Computed values

At the DFT (PBEsol) level, Mo8 Ta1 W3 (space group Immm) shows an average volume per atom of 16 Å³ per atom.

At the PET-MAD-S 1.6 (machine-learned potential) level, Cd2 Mg1 Se3 (space group P3m1) shows an average volume per atom of 28 Å³ per atom.

According to HSE06 hybrid DFT, F8 Fe2 Hf1 (space group I-42m) has an average volume per atom of 12 Å³ per atom.

At the r2SCAN+D3(BJ) level, Hf2 Pt1 Se4 Te2 (space group Cm) shows an average volume per atom of 26 Å³ per atom.

At the MACE-MPA-0 (machine-learned potential) level, Ti5Cu2Ni (space group I4/mmm) shows an average volume per atom of 15 Å³ per atom.

At the PET-OMAD-S+D3(BJ) (machine-learned potential) level, tungstenite (WS2) (space group P6_3/mmc) shows an average volume per atom of 17 Å³ per atom. In the lab, it shows a volume of 17.68 Å³/atom (diffraction).

According to PET-OMAD-S (machine-learned potential), Hf1 Mg1 Pt2 Sr1 (space group I-4m2) has an average volume per atom of 22 Å³ per atom.

According to DFT (PBEsol), Y5FeTe4 (space group I4/m) has an average volume per atom of 27 Å³ per atom.

At the DFT (PBEsol) level, N1 Sc1 Sn1 Ti1 (space group P6_3mc) shows an average volume per atom of 15 Å³ per atom.

According to DFT (PBEsol), Au1 Ba2 Rh1 Sr2 (space group P-4m2) has an average volume per atom of 35 Å³ per atom.

At the PET-OMat-S (machine-learned potential) level, Cu1 S1 Sc1 Se1 (space group C2/m) shows an average volume per atom of 20 Å³ per atom.

According to PET-OMat-S (machine-learned potential), Cu3 Ni2 Ru2 (space group R3m) has an average volume per atom of 12 Å³ per atom.

According to B1WC, Cd1 O3 Sn1 (space group R3c) has an average volume per atom of 12 Å³ per atom.

At the r2SCAN+D3(BJ)-ATM level, SrAg2Te2 (space group C2/c) shows an average volume per atom of 31 Å³ per atom.

At the HSE06+D3 level, Al3 In1 S2 Te2 (space group Cm) shows an average volume per atom of 27 Å³ per atom.

According to PET-OMAD-S (machine-learned potential), Bi1 Cu2 K4 Sb1 (space group Amm2) has an average volume per atom of 32 Å³ per atom.